DFT results

formula  symmetry  system  functional  remark  computed band gap [eV]  measured
AgGaSSe  Cc  (010)-oriented surface, 4.1 Å thick film  r2SCAN+rVV10  -  2.70  AgGaSSe (alloy, I-42d): band gap 2.33 eV (nanostructure, UV-vis absorption edge extrapolation)
BiSbTe3  C2/m  sheet, 1 layer  r2SCAN+rVV10  -  1.07  -
In₆Te₂SeS₃  Cm  -  PBE+D3(BJ)  -  0.28  -
yttrium orthotantalate (YTaO₄)  P2₁  (100)-oriented surface, 5.1 Å thick film  HSE06@PBE  -  4.72  bulk YTaO4 (phase not stated): optical gap 5.0 eV (luminescence excitation spectrum)
Janus SnSSe  P3m1  sheet, 2 layers  HSE06@PBE  -  1.46  SnSSe (alloy, P-3m1): band gap 1.59 eV (nanostructure, diffuse reflectance)
GaB₂N₃  Imm2  -  HSE06@PBE  -  4.23  -
InGaN₂  Cm  (010)-oriented surface, 6.7 Å thick film  PBE0@PBE  -  2.50  In0.5Ga0.5N (alloy, wurtzite, P63mc): band gap 1.75 eV (film, 295 K, optical absorption)
Zn₂GaAl₃O₈  R3̄m  -  DFT-PBEsol  -  3.57  -
Ni₂In₃  P3̄m1  -  DFT (LDA)  -  0.00  -
Hf₂CN  Pmmn  -  DFT-PBEsol  -  0.00  -
CsKF2  P4/mmm  -  optB88-vdW  -  5.04  -
YSc₂In₂N₅  I4mm  (110)-oriented surface, 7.0 Å thick film  revTPSS  -  0.45  -
Ge2Si  C2/m  -  HSE06@PBE  -  0.98  -
Pt₃PdBi₃Sb₅  P1  -  revTPSS  -  0.00  -
Ga₂AlPSb₂  P3m1  -  DFT-PBE  -  0.00  -
GeSb2Se4  R3m  sheet, 1 layer  HSEsol  -  0.28  -
caesium hexachlorogermanate (Cs₂GeCl₆)  Fm3̄m  -  revPBE  -  2.15  -
β-manganese(IV) oxide  -  (001)-oriented surface, 7.2 Å thick film  DFT-PBE  not the ground state  0.00  bulk MnO2 (pyrolusite, P42/mnm): band gap 0.25 eV
hafnium titanate (HfTiO₄)  C2/m  -  B3LYP  -  5.04  HfTiO4 (orthorhombic, Pbcn): optical gap 3.42 eV (film, as deposited, indirect allowed transition, XPS Hf:Ti 0.48:0.52, optical absorption)
PdNiGe₂  Pmm2  (110)-oriented surface, 9.7 Å thick film  DFT (LDA)  -  0.00  -
BaPbCaWO₆  I4̄  -  DFT-PBE  -  2.71  -
2H-carborundum  P6₃mc  (101̄0)-oriented surface, 8.0 Å film with H-terminated surfaces  PBE0@PBE  -  4.61  bulk SiC (2H, P63mc): band gap 3.2 eV
Na2S3  Cmc21  -  PBE0  -  2.96  -
Cs2Se3  Cmc21  -  DFT-HSE06  -  1.67  -